{"compound": "bcc tantalum metal", "method": "PBE", "D_calc [g/cm3]": 16.44, "average distance from each atom to its closest neighbor [Å]": 2.874, "unit cell dimension a [Å]": 3.319, "mean distance d_avg of the 8 nearest atoms from the Ta site [Å]": 2.874, "measured": "density 16.6 g/cm³ (cubic), a = 3.306 Å (cubic, powder)"}
{"compound": "ordered Ge0.25Si0.75O2", "space_group": "P2/m, No. 10", "method": "revPBE", "calculated smallest valence-to-conduction band gap at the same k-point [eV]": 3.015}
{"compound": "BiCrO3 (bismuth chromite)", "space_group": "R32, No. 155", "method": "r2SCAN", "bulk modulus B [GPa]": 158}
{"compound": "IrPdNi2Ge4", "space_group": "Pm, No. 6", "method": "LDA", "E_form [eV atom⁻¹]": -0.41}
{"compound": "CaZnO2", "space_group": "P3m1, No. 156", "method": "MACE-MPA-0 (machine-learned potential)", "V/N [Å^3/atom]": 15.2}
{"compound": "Sc2In3Al2N7", "space_group": "R3m, No. 160", "system": "under uniaxial strain of +0.5% in the [0001] direction", "method": "r2SCAN", "unit cell dimension a [Å]": 3.152, "c-axis lattice parameter [Å]": 54.25, "D_calc [g/cm3]": 6.259, "average distance from each atom to its closest neighbor [Å]": 2.199, "smallest first-neighbour distance of aluminum [Å]": 2.127, "largest Al–ligand distance in the first coordination shell [Å]": 2.142}
{"compound": "rock salt yttrium monoselenide", "space_group": "Fm-3m, No. 225", "method": "LDA", "density of states at the Fermi energy [states/eV per atom]": 0.488, "average electron speed at the Fermi level [10⁵ m/s]": 8.578}
{"compound": "Ru3Ir2Co", "space_group": "P-3m1, No. 164", "method": "PBE", "N(E) within ~0.2 eV of EF [states/eV per atom]": 1.062, "near-EF spin polarization [%]": -7.87, "largest on-site spin moment [μB]": 1.283}
{"compound": "ordered PbS0.8Se0.2", "space_group": "R-3m, No. 166", "method": "PBE", "unit cell dimension a [Å]": 4.277, "c-axis lattice parameter [Å]": 52.39, "D_calc [g/cm3]": 7.462, "average distance from each atom to its closest neighbor [Å]": 3.016, "smallest first-neighbour distance of selenium [Å]": 3.087, "largest Se–ligand distance in the first coordination shell [Å]": 3.087}
{"compound": "Na5AgF6", "space_group": "P2/m", "system": "+1.6% uniaxial strain along [100]", "method": "PBE", "electron band mass [mₑ]": 0.70}
{"compound": "HfSnTe2Se2", "space_group": "C2", "method": "PBE", "remark": "without LO-TO splitting", "top zone-centre optical mode [1/cm]": 226}
{"compound": "Ga6BSi2", "space_group": "P-62m", "method": "revPBE", "remark": "doubtful", "N(E) within ~0.2 eV of EF [states/eV per atom]": 0.353}
{"compound": "CoNi2Cu", "space_group": "P2/m, No. 10", "method": "LDA", "N(E) within ~0.2 eV of EF [states/eV per atom]": 1.294, "average electron speed at the Fermi level [10⁵ m/s]": 2.441, "near-EF spin polarization [%]": -73.27, "largest on-site spin moment [μB]": 1.702}
{"compound": "LaLuO3 (lanthanum lutetium oxide)", "space_group": "P3m1, No. 156", "method": "HSEsol", "calculated E_gap [eV]": 5.63, "measured": "LaLuO3 (perovskite, Pnma): optical gap 5.6 eV"}
{"compound": "Ni3Fe", "space_group": "R-3m, No. 166", "system": "+0.5% biaxial strain parallel to (11-20)", "method": "PBEsol", "V/N [Å^3/atom]": 10.6, "measured": "unstrained Ni3Fe (Pm-3m): volume 11.14 Å³/atom (diffraction)"}
{"compound": "ordered Sr0.5Ca0.5O", "space_group": "P-6m2, No. 187", "system": "cell parameters taken from BaCaO2", "method": "HSE06@PBE", "calculated smallest valence-to-conduction band gap at the same k-point [eV]": 4.337}
{"compound": "Mg3Ag4In", "space_group": "R-3m", "system": "-0.5% biaxial strain in the (0001) plane", "method": "SevenNet-l3i5 (machine-learned potential)", "V/N [Å^3/atom]": 19.0}
{"compound": "Na3PS2Se2", "space_group": "Cc, No. 9", "system": "chemically ordered, Cc", "method": "PBEsol", "remark": "doubtful: the cells may differ in a second way, such as a distortion that only some of them made, so their differences needn't come from the stated change", "hole effective mass mh* harmonically averaged over directions [mₑ]": 0.803, "energy relative to the Fmm2 ordering [meV/atom]": 2.841}
{"compound": "SnZrSi2O8", "space_group": "Amm2, No. 38", "system": "at p = 1.5 GPa", "method": "PBE", "remark": "doubtful", "hole effective mass mh* harmonically averaged over directions [mₑ]": 2.117}
{"compound": "HfSSe", "system": "sheet", "method": "r2SCAN", "remark": "doubtful", "electron affinity χ [eV]": 4.94}
{"compound": "chalcopyrite AgGaSe2", "space_group": "I-42d", "system": "-3.6% biaxial strain in the (001) plane", "method": "PBEsol", "lattice strain perpendicular to the (001) planes [%]": 5.168}
{"compound": "ordered InGa0.5Al0.5O3", "space_group": "P-6m2, No. 187", "method": "MACE-MPA-0 (machine-learned potential)", "remark": "without LO-TO splitting", "top zone-centre optical mode [1/cm]": 685}
{"compound": "InGaZnO4 (IGZO)", "space_group": "R3m, No. 160", "system": "[11-20] axis strained by -3%, remaining dimensions unchanged", "method": "PBEsol", "electron band mass [mₑ]": 0.20, "measured": "unstrained InGaZnO4 (amorphous): electron mass 0.34 m_e"}
{"compound": "Li2CdSiS4", "space_group": "I-4, No. 82", "system": "under uniaxial strain of -1% in the [001] direction", "method": "PBE+D3(BJ)", "calculated E_gap [eV]": 3.34, "measured": "unstrained Li2CdSiS4 (orthorhombic, Pmn21): band gap 3.76 eV"}
{"compound": "RbAsF6", "space_group": "R-3", "method": "r2SCAN", "V/N [Å^3/atom]": 15.0}
{"compound": "RuCo2NiSi8", "space_group": "Cm", "method": "optB88-vdW", "N(E) within ~0.4 eV of EF [states/eV per atom]": 0.385}
{"compound": "Fe4Co5Pt", "space_group": "Cmmm", "system": "+1% uniaxial strain along [001]", "method": "PBEsol", "unit cell dimension a [Å]": 2.774, "length of lattice vector b [Å]": 4.128, "c-axis lattice parameter [Å]": 20.13, "D_calc [g/cm3]": 10.28, "average distance from each atom to its closest neighbor [Å]": 2.402, "smallest first-neighbour distance of iron [Å]": 2.374}
{"compound": "Hf2ZrSnTe8", "space_group": "P2/m, No. 10", "method": "PBE+D3(BJ)", "E_form [eV atom⁻¹]": -0.63}
{"compound": "MoSeS (molybdenum sulfide selenide)", "space_group": "C2/m, No. 12", "method": "LDA", "hole effective mass mh* harmonically averaged over directions [mₑ]": 0.868}
{"compound": "PtNiSi2", "space_group": "Pmc2_1, No. 26", "system": "under uniaxial strain of -2.4% in the [010] direction", "method": "PBEsol", "V/N [Å^3/atom]": 13.2}
{"compound": "CsSnCl2Br perovskite", "space_group": "P4/mmm, No. 123", "method": "r2SCAN", "unit cell dimension a [Å]": 5.569, "c-axis lattice parameter [Å]": 5.860, "D_calc [g/cm3]": 3.677, "average distance from each atom to its closest neighbor [Å]": 3.044, "smallest first-neighbour distance of bromine [Å]": 2.930, "largest Br–ligand distance in the first coordination shell [Å]": 2.930}
{"compound": "tetragonal perovskite PTO", "system": "under uniaxial strain of +1.2% in the [100] direction", "method": "PBE", "frequency of the lowest Γ-point optical mode (negative values denote imaginary frequencies) [1/cm]": 94.22, "average ε∞": 6.171, "directionally averaged long-wavelength refractive index": 2.484, "measured": "unstrained PbTiO3 (P4mm): electronic permittivity 7 (300 K), refractive index 2.668 (ceramic, at 633 nm)"}